CrB-type tantalum monoboride was studied in the bands' velocities (r2SCAN, with PBEsol's spin-orbit correction), where its Drude plasma frequency from r2SCAN, SOC-corrected where applicable equals 4.57 eV.

Ti6AuIn (space group Pm-3) was studied in r²SCAN, where its bulk elastic modulus equals 125 GPa.

Within r2SCAN+rVV10, the (012) facet of Hf2Sn (space group Pnma) is found to have a work function φ of 4.1 eV.

Within r²SCAN, CuAg8 (space group I4/mmm) is found to have a magnetic moment per atom of 0.0 μ_B/atom.

Li5BiS4 (space group P2/m) (temperature: 900, bands: hse06, carriers: electrons, doping: 19) was studied in AMSET without the carriers' screening of phonons (r2SCAN's bands fitted to HSE06's, with spin-orbit coupling), where its AMSET thermopower at n = 10¹⁹ cm⁻³ and T = 900 K equals -475 μV/K, its n-type PF_max at 900 K calculated with AMSET equals 2.4 μW/(cm K²), its peak n-type thermoelectric power factor S²σ at 900 K along the most favorable axis, from AMSET equals 5.9 μW/(cm K²), its AMSET n-type PF_best/PF_worst at 900 K and the optimal doping for the best axis equals 13.7 and its maximum figure of merit zT under electron doping at 900 K using an assumed lattice thermal conductivity equals 0.20.

Within HSE, Zn4OS3 (space group P-43m) is found to have a V/N of 18 Å³/atom.

ordered MgSe0.5S0.5 (space group R3m) was studied in HSE06+D3, where its ΔH_f equals -1.5 eV/atom.

Within r²SCAN, orthorhombic perovskite neodymium cobaltate is found to have a ΔH_f of -2.5 eV/atom.

Within r²SCAN, the (112) surface of VMo4Si3 (space group I4/mcm) is found to have an E_surf of 2.6 J/m^2.

Within r2SCAN+U, CrZrO4 (space group C2/c) (remark: without scattering by spins) is found to have a BTE-calculated LTC along the a axis at 300 K using r2SCAN+U of 7.77 W/(m·K), a lattice contribution to the thermal conductivity along b at 300 K (Peierls–Boltzmann equation, r2SCAN with a Hubbard U correction) of 5.51 W/(m·K), a c-axis lattice thermal conductivity at 300 K from the Boltzmann transport equation with r2SCAN+U of 7.38 W/(m·K), a lattice thermal conductivity along the most conductive direction at 300 K (BTE, r2SCAN+U) of 8.95 W/(m·K) and an orientation-averaged κ_ph at 300 K with all elements monoisotopic (Boltzmann transport, r2SCAN with a Hubbard U correction) of 7.04 W/(m·K).

Ti3SnO8 (space group P2) was studied in a calculation of effective masses (r2SCAN on HSE06's structure, without spin-orbit coupling), where its energy separation between the CBM and the opposite-spin conduction band edge equals 0.00 eV, its CB to CB+1 separation ΔE at the CBM k-point equals 0.40 eV, its minimum energy spacing between the highest and second-highest valence bands near the band edge equals 0.06 eV, its lowest hole effective mass in any crystal direction equals 2.30 mₑ, its m_h* along the heaviest direction equals 5.49 mₑ and its magnitude of the exchange splitting of the valence band edge equals 0.00 eV.

Within r²SCAN, Cu12Al3Si (space group P4/mmm) is found to have a highest zone-centre vibrational wavenumber excluding the longitudinal-optical (LO) shift of 325 cm⁻¹, a lowest optical phonon frequency of 111 cm⁻¹ and an rms vibrational wavenumber of 203.2 cm⁻¹.

BN (space group F-43m) was studied in r2SCAN, of the electrons alone, at long wavelengths, where its optical birefringence equals 0.000 and its refractive index n equals 2.111. As measured, it has a refractive index of 2.117 (zincblende, visible range). As measured, BN (hexagonal layered (hBN), P63/mmc) has a size of the birefringence of 0.9 (single crystal, at 250 nm, optically negative, imaging spectroscopic ellipsometry).

Within r2SCAN+DMFT at 600 K, paramagnetic, with an assumed rate for phonons, SrIr2O6 (space group P-31m) (remark: with mostly assumed scattering) is found to have a DMFT-calculated specific electrical resistance at 600 K of 324 micro-ohm cm and a S (DMFT, 600 K) of -16.9 μV/K.

Within Boltzmann equation in r2SCAN+U, Sr5Mn5O13 (space group P4/m) (remark: without scattering by spins) is found to have a κ_L,max/κ_L,min at 300 K from the r²SCAN+U phonon BTE of 1.44, a minimum over directions of the lattice thermal conductivity κ_l at 300 K from Boltzmann transport using r2SCAN with a Hubbard U correction of 3.54 W/(m·K) and an average lattice thermal conductivity at 300 K (r2SCAN+U) of 4.06 W/(m·K).

GaGe2Sb (space group I-42d) was studied in r²SCAN, where its V/N equals 26 Å³/atom.